crystal  space group  case  theory  cell volume per atom [Å³/atom]  observed
W₂Nb₂GeSi₇  P4mm  -  r2SCAN+SOC  14.2  -
BaSrAs₂  P6̄m2  -  DFT-PBEsol  32.6  -
WMo₂STe₃Se₂  Cm  -  rVV10  23.9  -
W2CSe2  R-3m  -  rev-vdW-DF2  17.1  -
CdZn2HgSTe3  Amm2  -  hybrid DFT (HSE06)  29.5  -
MnCo₂Sn  Fm3̄m  ε_biax = -1.5% in the (001) plane  DFT (r2SCAN)  13.0  unstrained MnCo2Sn (Fm-3m): volume = 13.57 Å³/atom (diffraction)
Hf2MoPd  P4/mmm  -  DFT (r2SCAN)  18.1  -
HfZrAu2  P4mm  -  MACE-MPA-0 (machine-learned potential)  19.5  -
B₄N₂PAs  P3m1  at 6 GPa  TM  8.9  -
Cu₂HgZrSe₂Te₂  Fmm2  ε_biax = +1% in the (100) plane  hybrid DFT (HSE06)  27.9  -
Ga2AlPAs2  P3m1  +1.5% biaxial strain in the (0001) plane  GFN1-xTB (tight binding)  23.3  -
Na₂TaBiO₆  R3  -  hybrid DFT (HSE06)  12.3  -
TiCuAg  P6₃/mmc  -  PET-OMAD-S (machine-learned potential)  14.6  -
Cs3RbTlBr5  P1  -  MACE-MPA-0 (machine-learned potential)  46.4  -
SiGe  Pmma  +3% biaxial strain in the (010) plane  PET-OMat-S (machine-learned potential)  23.0  -
Nb₅Ti  C2/m  -  PET-OMAD-S (machine-learned potential)  17.3  -
HfMoN₂  P312  -  TPSS  10.9  -
calcium hexafluoroplumbate (CaPbF₆)  Fm3̄m  at 2 GPa  DFT-PBEsol  19.3  -
Cs₂SrOsO₆  Fm3̄m  -  HSEsol  16.2  -
PoTeCl₂  C2/m  -  optPBE-vdW  31.4  -
ScInAl₂N₄  P2/m  -  DFT-PBEsol  10.1  -
RbTlPb2Cl6  R3  -  DFT (r2SCAN)  34.2  -
TlInZnSiTe₄  I222  -  BEEF-vdW  32.6  -
ZrSn2  Fddd  -  DFT (r2SCAN)  22.8  -
Ba3In2O6  I4/mmm  +1% uniaxial strain along [110]  DFT-PBEsol  17.1  unstrained Ba3In2O6 (I4/mmm): volume = 17.29 Å³/atom (diffraction)
Na₂RhO₂F  P3̄m1  -  PET-OMat-S (machine-learned potential)  11.6  -
Mo3Rh2Pt  P-6m2  -  vdW-DF3-opt2  14.8  -
La₄Te₂Se₂HF₃  Cm  -  hybrid DFT (HSE06)  22.4  -
CdZnAl₄O₈  F4̄3m  -  PET-OMAD-S (machine-learned potential)  10.0  -
calcium peroxide (CaO₂)  Immm  -  PET-OMat-S (machine-learned potential)  13.1  -
Ru₂Ga₃  I4/mmm  [100] axis strained uniaxially by +0.75%  r2SCAN+D3(BJ)-ATM+SOC  13.7  -
Heusler ScCu2In  Fm-3m  +1% biaxial strain in the (001) plane  CHGNet 0.3.0 (machine-learned potential)  16.4  unstrained ScCu2In (Fm-3m): volume = 16.09 Å³/atom (diffraction)